We ran HSE06 hybrid DFT on ordered Cd0.5Zn0.5S0.5Se0.5 (P3m1, No. 156) ((0001)-plane biaxial strain: -1.6%) and found that its calculated VBM–CBM gap is 2.16 eV. Measurements on Cd0.5Zn0.5S0.5Se0.5 (wurtzite, P63mc) find a band gap of 2.43 eV (film, 300 K, optical transmission). When rock-salt CdS (Fm-3m) (+1% uniaxial strain along [110]) is calculated with GW (G₀W₀@r2SCAN), the calculated VBM–CBM gap is 1.18 eV. When unstrained CdS (P63mc) is measured, the band gap is 2.58 eV (at 1.3 K). When ordered Mg0.25Cd0.25Zn0.5Se0.5S0.5 (C2, No. 5) ((001)-plane biaxial strain: -2.25%) is calculated with HISS, the calculated VBM–CBM gap is 3.28 eV. When BeCsBrCl2 (Cc, No. 9) (uniaxial strain ε = +2.4% along [100]) is calculated with r2SCANh, the calculated VBM–CBM gap is 6.41 eV. When double perovskite ScNaCs2Br6 is calculated with HSE06 hybrid DFT, the calculated VBM–CBM gap is 4.59 eV. We ran GGA-PBEsol on cubic CaSiO3 perovskite (Pm-3m) (+1% uniaxial strain along [001]) and found that its calculated VBM–CBM gap is 3.77 eV. When AuSbS2 (P-1, No. 2) is calculated with evGW0@r2SCAN, the calculated VBM–CBM gap is 1.49 eV. We ran rMS-RPBEl on Co2Ru3W (P-6m2, No. 187) and found that its calculated VBM–CBM gap is 0.00 eV. When Zn6S3Se2Te (P31m, No. 157) is calculated with HSE06 hybrid DFT, the calculated VBM–CBM gap is 2.25 eV. We ran HISS+SOC on Al3Nb2 (P4/m, No. 83) (cell parameters taken from Zr2Al3) and found that its calculated VBM–CBM gap is 0.00 eV. We ran mBEEF on CdCaSr (P4/nmm, No. 129) and found that its calculated VBM–CBM gap is 0.00 eV. When B5N4Sb (Imm2, No. 44) is calculated with HSE06 hybrid DFT, the calculated VBM–CBM gap is 0.00 eV. When In2YNaBr6 (R3, No. 146) is calculated with HSEsol, the calculated VBM–CBM gap is 4.15 eV. When wurtzite InAs (P63mc) (-3% biaxial strain in the (0001) plane) is calculated with HSE06 hybrid DFT, the calculated VBM–CBM gap is 0.49 eV. Experiment gives InAs (wurtzite, P63mc) a band gap of 0.48 eV (nanostructure, 10 K, polarized photocurrent spectroscopy). When Zn2Ni3Y (Cmmm, No. 65) is calculated with LAK, the calculated VBM–CBM gap is 0.00 eV. When Li2KF3 (Immm, No. 71) ((010)-plane biaxial strain: +1.6%) is calculated with HSE06 hybrid DFT, the calculated VBM–CBM gap is 9.21 eV. We ran vdW-DF3-opt2 on Co6MgP4 (P-6m2, No. 187) and found that its calculated VBM–CBM gap is 0.00 eV. When ZrLi2O3 (Cmmm, No. 65) is calculated with HSE12, the calculated VBM–CBM gap is 5.65 eV. Experimentally, ZrLi2O3 (C2/c) has a smallest direct gap of 5.5 eV (powder, UV-vis diffuse reflectance). We ran mTASK on ordered Hf0.5Zr0.5GeO4 (I-4m2, No. 119) ((100)-plane biaxial strain: +1.6%) and found that its calculated VBM–CBM gap is 6.15 eV. When ordered Ga1.5Al0.5NP (Cm, No. 8) is calculated with HSE06 hybrid DFT, the calculated VBM–CBM gap is 0.85 eV. We ran HSE06 hybrid DFT on MgZn6Se6Te (R3m) and found that its calculated VBM–CBM gap is 1.32 eV. When KScTe2 (P-3m1, No. 164) is calculated with GGA-PBEsol, the calculated VBM–CBM gap is 0.70 eV. We ran HSE06 hybrid DFT on MnCaCs2Br6 (P-3m1, No. 164) and found that its calculated VBM–CBM gap is 4.53 eV. We ran r2SCAN+D3(BJ) on ordered Hg0.75Zn0.25S0.5Te0.5 (Pmm2, No. 25) ((001)-plane biaxial strain: -2.4%) and found that its calculated VBM–CBM gap is 0.00 eV.